Simulation summary

B11 TiAg, +1.5% biaxial strain in the (001) plane by DFT (PBEsol) => a-axis length 2.910 Å, c lattice constant 7.936 Å, ρ 7.695 g/cc, avg. NN distance rNN 2.826 Å, minimum first-shell coordination distance d_min of Ag 2.883 Å, first-shell Ag bond distance (max.) 2.910 Å; vs observed: unstrained TiAg (P4/nmm): a = 2.903 Å
MgZnSe2 (P3m1), -1% biaxial strain in the (0001) plane by DFT (PBEsol) => lowest zone-centre optic mode frequency (negative when imaginary) 50.17 cm⁻¹, average lattice thermal conductivity at 300 K 10.92 W/m-K, κ_lat ⊥ c at 300 K 11.34 W/m-K, κph ∥ c at 300 K 10.08 W/m-K, average κL at 300 K (isotopically pure) 11.49 W/m-K
hexagonal tungsten carbide (P6̄m2, No. 187), -1.2% uniaxial strain along [0001] by DFT (r2SCAN) => V/N 10.3 Å³/atom; vs observed: unstrained WC (P-6m2): volume = 10.38 Å³/atom (diffraction)
cubic YPt₂Sn (Fm3̄m, No. 225) by DFT (LDA) => calculated E_gap 0.00 eV
B2 AuZn (Pm3̄m, No. 221), -0.5% uniaxial strain along [111] by DFT (r2SCAN) => basal-plane ρλ 8.166 10⁻¹⁶ Ω m², ρ × λ parallel to the c axis 8.041 10⁻¹⁶ Ω m²
wurtzite zinc sulphide, started as wurtzite by HSE03 => calculated minimum direct band gap 3.312 eV; vs observed: band gap = 3.91 eV (2H, 2 K, gap at Gamma)
wurtzite cadmium sulphide by MS2 => V/N 25.5 Å³/atom; vs observed: volume = 25.12 Å³/atom (diffraction)
hexagonal AuBaAs (P6̄m2, No. 187) by DFT (PBEsol) => DOS within ~0.2 eV of EF 0.234 states/eV per atom, Fermi velocity averaged over the Fermi surface 2.644 10⁵ m/s, polycrystalline shear modulus in the Voigt-Reuss-Hill approximation 32.31 GPa, VRH-averaged elastic modulus E 82.13 GPa, second-order elastic constant C11 127.5 GPa, second-order elastic constant C12 54.80 GPa
cubic aluminum antimonide by PET-OMAD-S (machine-learned potential) => Vickers hardness (empirical model) 4.440 GPa, polycrystalline longitudinal elastic wave velocity vl 4.523 km/s, polycrystalline transverse sound velocity 2.635 km/s, Debye temperature (elastic) 282.7 K; vs observed: Knoop hardness = 4 GPa, longitudinal speed of sound = 4.85 km/s (298 K), transverse speed of sound = 2.84 km/s, Debye temperature = 292 K
rhombohedral carbon (R3̄m, No. 166), -3% biaxial strain in the (0001) plane by rev-vdW-DF2 => V/N 8.4 Å³/atom; vs observed: unstrained C (Fd-3m): volume = 5.67 Å³/atom (diffraction)
trigonal Al₃PAs₂ (P3m1, No. 156), -1% biaxial strain in the (10-10) plane by DFT (r2SCAN) => harmonic mean of the directional hole effective masses 0.317 m0
ferroelectric LN (R3c, No. 161) by DFT (PBEsol) (remark: doubtful) => me* 1.46 m0
rock-salt strontium telluride (Fm3̄m, No. 225) by PET-MAD-S 1.6 (machine-learned potential) => V/N 37.4 Å³/atom
tetragonal Cd₂SSe (P4̄m2, No. 115), +1% uniaxial strain along [001] by WC => harmonic mean of the directional hole effective masses 0.190 m0
tetragonal cadmium diarsenide (I4₁22, No. 98), -0.8% biaxial strain in the (001) plane by PET-OMat-S (machine-learned potential) => average lattice thermal conductivity at 300 K 2.151 W/m-K, κ_lat ⊥ c at 300 K 1.586 W/m-K, κph ∥ c at 300 K 3.279 W/m-K, average κL at 300 K (isotopically pure) 2.162 W/m-K
sinoite (disilicon dinitride oxide), at 8 GPa by PBE+D3(BJ) => harmonic mean of the directional hole effective masses 1.477 m0